Calculated properties

When HfPd4Al3 (space group R-3m) (-1% biaxial strain in the (0001) plane) is calculated with r2SCAN, the average volume per atom is 15 Å3/atom.
We ran PBEsol on Mg8TiSi3O16 (space group Pm) and found that its average volume per atom is 11 Å3/atom.
We ran PBEsol on SrAg2Pt (space group Cmcm) and found that its average volume per atom is 21 Å3/atom.
We ran LDA on Mo2AuSe4 (space group Fd-3m) (remark: not the ground state; doubtful) and found that its average volume per atom is 21 Å3/atom.
We ran HSE06 on W2Mo2NbCrC6 (space group Cm) and found that its average volume per atom is 10 Å3/atom.
We ran LDA on Mg6Si2NF (space group Fm-3m) (-0.8% biaxial strain in the (111) plane) and found that its average volume per atom is 15 Å3/atom.
When ordered MgZr0.5Ti0.5O3 (space group R3) (+3% biaxial strain in the (11-20) plane) is calculated with rigid-ion Morse (force field), the average volume per atom is 11 Å3/atom.
We ran HSE06 on BaPb2Te3 (space group P-3m1) and found that its average volume per atom is 38 Å3/atom.
When KLuS2 (space group R-3m) is calculated with PBEsol+D3, the average volume per atom is 23 Å3/atom. When KLuS2 (R-3m) is measured, the volume is 24.61 Å³/atom (301 K, diffraction).
We ran PBEsol on Na3TaF8 (space group C2/c) and found that its average volume per atom is 12 Å3/atom. When it is measured, the volume is 12.42 Å³/atom (diffraction).
When LiNi2Al (space group P4/mmm) is calculated with SevenNet-l3i5 (machine-learned potential), the average volume per atom is 11 Å3/atom.
When Sb3S4 (space group C2/m) is calculated with r2SCAN+rVV10, the average volume per atom is 25 Å3/atom.